Simulation summary

Within TM, Mg$_{2}$Hg$_{2}$S$_{3}$Te (Pmmm) is found to have a volume of 21.4 Å³ per atom.

AuFeClBr$_{3}$ (P1) was studied in DFT (PBEsol), where its volume equals 29.7 Å³ per atom.

Y2Ru3Li (R-3m) was studied in DFT (PBEsol), where its volume equals 17.1 Å³ per atom.

C$_{6}$H$_{5}$NO$_{2}$ (P$\bar{1}$) (at 2 GPa) was studied in HSE06+D3 (remark: doubtful: two programs disagree under rVV10), where its volume equals 8.6 Å³ per atom. Experiment gives C6H5NO2 (P-1) at ambient pressure a volume of 9.83 Å³/atom (293 K, diffraction).

Within SevenNet-l3i5 (machine-learned potential), Sc$_{6}$SnGeS$_{4}$ (C2/m) is found to have a volume of 19.4 Å³ per atom.

Within DFT (PBEsol), Sr$_{2}$Mg$_{2}$ZnAu$_{3}$Al$_{4}$ (Cm) is found to have a volume of 21.2 Å³ per atom.

Mg2PN3 (Cmc21) (-1.2% biaxial strain in the (100) plane) was studied in DFT (r2SCAN), where its volume equals 10.6 Å³ per atom. Measurements on unstrained Mg2PN3 (Cmc21) find a volume of 10.87 Å³/atom (diffraction).

Within revTPSS, B4P3As (Amm2) is found to have a volume of 12.1 Å³ per atom.

Within PET-OMat-S (machine-learned potential), Fe$_{7}$Mn$_{3}$ (P3m1) is found to have a volume of 10.2 Å³ per atom.

In$_{3}$CdBi (P2$_{1}$/m) was studied in hybrid DFT (HSE06), where its volume equals 27.2 Å³ per atom.

Within DFT (PBEsol), Ga$_{5}$AlN$_{3}$As$_{3}$ (P3m1) (+1.2% biaxial strain in the (0001) plane) is found to have a volume of 16.7 Å³ per atom.

Within SevenNet-0 (machine-learned potential), ordered Sn$_{0.5}$Ge$_{0.125}$Si$_{0.375}$ (Cm) (-0.8% biaxial strain in the (001) plane) is found to have a volume of 27.9 Å³ per atom.

Within DFT (r2SCAN), YSc$_{3}$In$_{2}$N$_{6}$ (Amm2) is found to have a volume of 12.5 Å³ per atom.

Within DFT (r2SCAN), InAl$_{2}$P$_{2}$Bi (Imm2) is found to have a volume of 25.6 Å³ per atom.

Within optPBE-vdW, Ca$_{2}$CrO$_{4}$ (I4/mmm) is found to have a volume of 11.9 Å³ per atom.

Within EAM (force field), Ta2MoCo8Ni (P3m1) is found to have a volume of 12.6 Å³ per atom.

Within HSE12s, TaNb$_{2}$W$_{4}$Mo (R$\bar{3}$m) is found to have a volume of 16.3 Å³ per atom.

Within DFT (PBEsol), hcp Al (P63/mmc) (remark: doubtful: the k-mesh, or the interpolation on it, may be too coarse) is found to have a volume of 16.3 Å³ per atom. Experiment gives Al (Fm-3m) a volume of 16.60 Å³/atom (diffraction).

Ga$_{6}$AsP$_{5}$ (C222) (-0.8% uniaxial strain along [010]) was studied in GFN1-xTB (tight binding), where its volume equals 22.7 Å³ per atom.

Cs$_{2}$ScI$_{5}$ (P4/mmm) was studied in BLYP, where its volume equals 58.6 Å³ per atom.

Within DFT (PBEsol), BaLuCuTe$_{3}$ (Cmcm) is found to have a volume of 29.3 Å³ per atom.

Pb$_{3}$CdS$_{4}$ (P4/mmm) was studied in PET-MAD-S 1.6 (machine-learned potential), where its volume equals 25.3 Å³ per atom.

Within HISS, GdPt$_{3}$Ge (P4mm) is found to have a volume of 18.6 Å³ per atom.

Within GFN1-xTB (tight binding), CSi$_{4}$ (I$\bar{4}$m2) is found to have a volume of 17.1 Å³ per atom.